Calculated properties

Zr$_{2}$TiS$_{4}$Se$_{2}$ (space group P3m1, no. 156), +2% uniaxial strain along [11-20] by rev-vdW-DF2 → atomic volume 22.4 Å^3/atom
ZnAl4As4Se (space group R3m) by optB86b-vdW → atomic volume 23.2 Å^3/atom
K3Rb2AuO2Te (space group P-4m2) by SevenNet-0 (machine-learned potential) → atomic volume 32.4 Å^3/atom
Ag$_{2}$AlFeCl$_{6}$I$_{2}$ (space group P1, no. 1), spins ferromagnetic by r2SCAN → atomic volume 31.7 Å^3/atom
Li$_{4}$SnS$_{4}$ (space group I-42m, no. 121) by PBEsol → atomic volume 21.0 Å^3/atom
Ti4Si3O (space group Cmmm) by MACE-MPA-0 (machine-learned potential) → atomic volume 14.2 Å^3/atom
CeCu2Si2 (space group I4/mmm) by PET-OMat-S (machine-learned potential) → atomic volume 16.3 Å^3/atom; vs measured: volume 16.59 Å³/atom (198 K, diffraction)
ordered PbS$_{0.5}$Se$_{0.5}$ (space group P3m1, no. 156) by r2SCAN → atomic volume 34.5 Å^3/atom
Co$_{4}$Pd (space group I4/mmm, no. 139), +0.75% biaxial strain in the (100) plane by MEAM (force field) → atomic volume 12.0 Å^3/atom
Cu$_{2}$GaAlS$_{4}$ (space group P1, no. 1) by r2SCAN → atomic volume 18.5 Å^3/atom
LiLuNiSn (space group F-43m, no. 216) by WC → atomic volume 16.3 Å^3/atom
In2TaNbO8 (space group P2), -2.4% biaxial strain in the (010) plane by PBEsol → atomic volume 11.8 Å^3/atom
HRhS2 (space group Pmn21), -1.6% biaxial strain in the (010) plane by LDA → atomic volume 14.7 Å^3/atom
W$_{4}$GeC$_{2}$As (space group P-6m2, no. 187) by r2SCAN → atomic volume 13.4 Å^3/atom
ordered MgS$_{0.6}$Te$_{0.4}$ (space group Immm, no. 71) by PET-MAD-S 1.6 (machine-learned potential) → atomic volume 21.0 Å^3/atom
FeCoMn (space group Pnma, no. 62) by HSE12s → atomic volume 10.2 Å^3/atom
Sn3Ge3Se5Te (space group P4mm), +0.8% biaxial strain in the (001) plane by r2SCAN → atomic volume 26.6 Å^3/atom
CoAuAl (space group F-43m, no. 216) by EAM (force field) (remark: not the ground state) → atomic volume 17.3 Å^3/atom
Rh (space group R-3m, no. 166) by GFN1-xTB (tight binding) → atomic volume 14.3 Å^3/atom; vs measured: Rh (Fm-3m): volume 13.75 Å³/atom (diffraction)
MnSO4 (space group Cmcm) by PET-OMat-S (machine-learned potential) → atomic volume 12.6 Å^3/atom; vs measured: volume 12.09 Å³/atom (diffraction)
VCoNiSi$_{3}$ (space group R3m, no. 160), +1.5% uniaxial strain along [1-100] by PBEsol → atomic volume 13.0 Å^3/atom
PdTe (space group P6$_{3}$mc, no. 186) by r2SCAN → atomic volume 26.3 Å^3/atom; vs measured: PdTe (P63/mmc): volume 21.17 Å³/atom (diffraction)
Zr$_{3}$Se$_{2}$Te$_{4}$ (space group P-3m1, no. 164), -1.5% biaxial strain in the (0001) plane by r2SCAN+rVV10 → atomic volume 28.4 Å^3/atom
MnCo (space group Cmmm) by PBEsol (remark: not the ground state; doubtful) → atomic volume 10.4 Å^3/atom